At the GGA-PBEsol level, TaFeGe (P-62m) (spins alternating (0001) planes) shows a density of states within about 0.4 eV of the Fermi level of 0.678 states/eV per atom, a largest spin moment on one atom of 1.326 μB and an energy relative to the ferromagnetic start of -2.99 meV per Fe atom.

At the DFT-LDA level, RuCoAl2 (P4/mmm) shows a density of states within about 0.2 eV of the Fermi level of 0.580 states/eV per atom and a mean Fermi velocity of 4.140 10⁵ m/s.

At the GFN1-xTB (tight binding) level, ordered Hf0.25Ti0.75O2 (Cmmm) ((010) biaxial strain, ε = +4.5%) shows a mean electron mass of 1.64 m_e.

At the GGA-PBE level, Sc3Ga2AlN6 (Cm) ((100) biaxial strain, ε = +1.6%) shows a hole mass (harmonic mean over directions) of 0.818 m_e, an energy relative to the unstrained cell of 6.088 meV/atom and a mean in-plane stress, positive in tension of 4.685 GPa.

At the PBE+D3(BJ) level, BeBrCl (Pbam) (-3% strain along [001], no Poisson relaxation) shows a theoretical band gap of 5.61 eV.

According to r²SCAN, Al (Fm-3m) has a volume of 15.9 Å³/atom. In the lab, it shows a volume of 16.41 Å³/atom (diffraction).

At the r²SCAN level, copper(II) bromide (CuBr2) (P4/mmm) (remark: doubtful) shows a density of states within about 0.2 eV of the Fermi level of 0.533 states/eV per atom.

According to PBE+D3(BJ), Bi2Te2Se (R3m) (+1.6% strain along [1-100], no Poisson relaxation) has a mean distance to the nearest neighbour of 3.029 Å, a shortest distance from Bi to its first shell of neighbours of 2.911 Å and a longest distance from Bi to its first shell of neighbours of 3.284 Å.

According to PW91, face-centered cubic cobalt (uniaxial strain ε = +1% along [111]) has a density of states within about 0.2 eV of the Fermi level of 1.191 states/eV per atom, a mean Fermi velocity of 3.680 10⁵ m/s, a spin polarisation near the Fermi level of -74.23 % and a largest spin moment on one atom of 1.718 μB. Measurements on Co (cubic close-packed (fcc), nanocrystalline, Fm-3m) find an ordered moment of 1.8 μB (film, 21.6 nm, for Co, 300 K, SQUID magnetometry).

At the PBE+U level, alpha-VSO5 (ferromagnetic order) shows a largest spin moment on one atom of 1.060 μB.

According to SevenNet-0 (machine-learned potential), Ti2Ta2NbRu5 (P4/mmm) has a bulk modulus of 229 GPa.

At the PET-OMat-S+D3(BJ) (machine-learned potential) level, Sr3SbCl3 (Pm-3m) shows a bulk modulus of 29 GPa.